Computed values

Q: What does SevenNet-0 (machine-learned potential) give for magnesium metasilicate (MgSiO3) (space group C2/m)?
A: The shear modulus (Hill average) is 73.16 GPa, the Young's modulus (Hill average) is 178.7 GPa, the Poisson's ratio (Hill average) is 0.221, the longitudinal speed of sound in a polycrystal is 7.971 km/s, the transverse speed of sound in a polycrystal is 4.770 km/s and the elastic Debye temperature is 720.6 K.
When MgSiO3 (Pnma) is measured, the transverse speed of sound is 6.56 km/s (isotropic average of Brillouin elastic constants). When MgSiO3 (enstatite, Pbca) is measured, the Debye temperature is 734 K (298 K, from elastic constants). When MgSiO3 (orthorhombic) is measured, the Poisson's ratio is 0.216 (single crystal, 298 K, Hill average from single-crystal elastic constants, Brillouin scattering). When MgSiO3 (perovskite, Pnma) is measured, the shear modulus is 184.2 GPa (298 K, Voigt-Reuss-Hill average) and the longitudinal speed of sound is 10.7 km/s (300 K). When MgSiO3 (phase not stated) is measured, the Young's modulus is 90 GPa (ceramic).

Task: estimate the PET-OMat-S (machine-learned potential) result for HfNbTa6Si8 (space group Amm2).
Answer: shear modulus (Hill average) 59.08 GPa, Young's modulus (Hill average) 158.5 GPa, highest zone-centre vibration of the computed cell 388.3 cm⁻¹, energy of mixing from NbTa3Si4 and HfTa3Si4 in the Pmm2 structure -0.390 meV/atom, Poisson's ratio (Hill average) 0.342 and longitudinal speed of sound in a polycrystal 4.942 km/s

Q: What does DFT-PBE give for In5AlAs6 (space group Cm)?
A: The shear modulus (Hill average) is 26.55 GPa, the Young's modulus (Hill average) is 67.87 GPa, the Poisson's ratio (Hill average) is 0.278 and the Vickers hardness (empirical estimate) is 4.009 GPa.

Task: estimate the MACE-MPA-0 (machine-learned potential) result for Fe3Co2NiSn6 (space group Cmmm).
Answer: shear modulus (Hill average) 60.15 GPa, Young's modulus (Hill average) 153.8 GPa, highest zone-centre vibration of the computed cell 228.4 cm⁻¹ and energy of mixing from FeCoSn2 and FeNiSn2 in the P6/mmm structure 2.664 meV/atom